DFT results

| Formula | Space group | System | experimental value | Theory | Remark | Result |
|---|---|---|---|---|---|---|
| WMoRuPt | Pmmm | - | - | r²SCAN+SOC | - | density of states within about 0.2 eV of the Fermi energy 0.540 states/eV per atom; Fermi velocity averaged over the Fermi surface 5.927 10⁵ m/s |
| Nb2W3Mo4 | P-3m1 | -0.5% biaxial strain in the (0001) plane | - | DFT-r2SCAN | - | density of states within about 0.2 eV of the Fermi energy 0.431 states/eV per atom; strain-induced change in total energy 1.059 meV atom⁻¹; avg. in-plane stress (+ = tension) -2.018 GPa |
| La$_{2}$CrMoO$_{8}$ | C2, No. 5 | uniaxial strain ε = +2% along [001] | - | SevenNet-0 (machine-learned potential) | - | strain-induced change in total energy 1.021 meV atom⁻¹; longitudinal stress in uniaxial tension (+) or compression (−) 1.012 GPa |
| Y2Mn3FeAl4C2 | Fmmm | - | - | DFT-PBEsol | - | density 5.367 g/cm³; mean nearest-neighbour distance 2.224 Å; lattice parameter a 7.726 Å; b 7.743 Å; lattice constant c 10.97 Å; average nearest-neighbor distance around Mn (CN = 2) 1.937 Å |
| Hf$_{2}$ZrNi | P4/mmm, No. 123 | - | - | SevenNet-0 (machine-learned potential) | - | atomic volume 19.5 A^3/atom |
| Ta$_{2}$Pd$_{3}$Ag | P4mm, No. 99 | - | - | DFT (LDA) | - | atomic volume 15.5 A^3/atom |
| Hf2NbTiN2 | Amm2 | - | - | OFR2 | - | atomic volume 13.9 A^3/atom |
| LiKSTe$_{4}$ | I-4, No. 82 | - | - | DFT-r2SCAN | - | reciprocal of the direction-averaged inverse hole effective mass 0.870 m_e |
| KRhSSe | R3m | - | - | DFT-PBEsol | - | formation energy from the elements -0.77 eV atom⁻¹ |
| AgRu$_{7}$ | P4/mmm, No. 123 | - | - | DFT-PBEsol | - | density of states within about 0.2 eV of the Fermi energy 1.010 states/eV per atom; arithmetic mean of the Voigt and Reuss shear moduli 155.0 GPa; E$_{Hill}$ 392.7 GPa; C$_{11}$ 568.9 GPa; C$_{12}$ 90.50 GPa; C$_{13}$ 201.2 GPa |
| YSeO | Cmce, No. 64 | - | - | DFT-HSE06 | - | S-wave velocity of the polycrystalline material 2.944 km/s; elastic Debye temperature θ$_{D}$ 373.8 K |
| InAlP$_{2}$ | P-4m2, No. 115 | - | Al0.5In0.5P (alloy, F-43m): smallest direct gap 2.69 eV (film, 5 K) | AM05 | - | theoretical band gap E$_{g}$ 1.58 eV |
| Hg$_{5}$STe$_{4}$ | Imm2, No. 44 | - | - | DFT-r2SCAN | - | lowest Γ-point phonon frequency excluding acoustic modes (imaginary reported as negative) 14.79 cm⁻¹ |
| Co$_{2}$Ni$_{4}$Pt$_{3}$ | C2/m, No. 12 | - | - | EAM (force field) | - | bulk elastic modulus 186 GPa |
| TiTa$_{2}$Sb | Ama2, No. 40 | - | - | PET-OMat-S (machine-learned potential) | - | bulk elastic modulus 152 GPa |
| MgHgTe$_{2}$ | I-42d, No. 122 | - | - | EV93 | - | electron effective mass m* 0.13 m_e |
| K$_{3}$InBr$_{4}$ | I4/mmm, No. 139 | under biaxial strain of +3.6% in the (001) plane, other dimensions fixed | - | DFT-PBEsol | - | lowest Γ-point phonon frequency excluding acoustic modes (imaginary reported as negative) -29.21 cm⁻¹; mean electronic dielectric constant ε$_{∞}$ 3.309; directionally averaged long-wavelength refractive index 1.819 |
| Rh$_{3}$In$_{2}$S$_{2}$ | R-3m, No. 166 | - | - | DFT-PBEsol | - | atomic volume 17.4 A^3/atom |
| NbW$_{2}$Pt$_{3}$ | P4/mmm, No. 123 | - | - | PET-OMat-S (machine-learned potential) | - | formation energy from the elements -0.33 eV atom⁻¹ |
| Sc$_{2}$InSbTe$_{6}$ | Cm, No. 8 | - | - | HSE06+D3(BJ) | - | theoretical band gap E$_{g}$ 0.38 eV |
| Nb$_{3}$Al$_{3}$Si$_{2}$C$_{4}$ | P-3m1, No. 164 | - | - | PET-OMat-S (machine-learned potential) | - | formation energy from the elements -0.10 eV atom⁻¹ |
| Al5As4Sb | R3m | - | - | SevenNet-0 (machine-learned potential) | without LO-TO splitting | highest-frequency Γ mode without LO–TO splitting 329 cm⁻¹ |
| TiNbGa$_{2}$As$_{2}$ | P4mm, No. 99 | keeping the TiNbSi$_{2}$As$_{2}$ lattice | - | DFT-HSE06 | - | lowest Γ-point phonon frequency excluding acoustic modes (imaginary reported as negative) 94.76 cm⁻¹ |
| Co$_{2}$CdGe$_{2}$ | C2/m, No. 12 | - | - | DFT-r2SCAN | - | atomic volume 14.8 A^3/atom |
| Mg3N2 | P63/mmc | -1.5% biaxial strain in the (0001) plane | - | HSE12 | without LO-TO splitting | highest-frequency Γ mode without LO–TO splitting 691 cm⁻¹ |
| KZn2AlS4 | I-42m | - | - | DFT-r2SCAN | doubtful: two programs disagree under PBEsol | lattice constant c 9.297 Å |
| RuO$_{4}$ | I-42m, No. 121 | at 6 gigapascals | - | PET-OMat-S+D3(BJ) (machine-learned potential) | without LO-TO splitting | highest-frequency Γ mode without LO–TO splitting 962 cm⁻¹ |
| HgPbS | Pmn2$_{1}$, No. 31 | - | - | HLE16 | - | theoretical band gap E$_{g}$ 0.96 eV |
| Co4Zn | I4/m | - | - | DFT-r2SCAN | - | atomic volume 11.3 A^3/atom |
| AuCu | R-3m, No. 166 | - | - | OFR2 | - | density of states within about 0.2 eV of the Fermi energy 0.307 states/eV per atom; Fermi velocity averaged over the Fermi surface 11.08 10⁵ m/s |
| Ca$_{2}$Pd$_{3}$In | R-3m, No. 166 | - | - | DFT-HSE06 | - | theoretical band gap E$_{g}$ 0.00 eV |
| BaSr$_{5}$Mg$_{2}$Ag$_{4}$ | I4/mmm, No. 139 | - | - | SevenNet-l3i5 (machine-learned potential) | without LO-TO splitting | highest-frequency Γ mode without LO–TO splitting 139 cm⁻¹ |